First-principles data

compound, symmetry, theory, average volume per atom [Å³/atom], experiment
Ni7UO2(BO4)2(BO3)2, Pnnm, r²SCAN+U, 10, volume 9.52 Å³/atom (diffraction)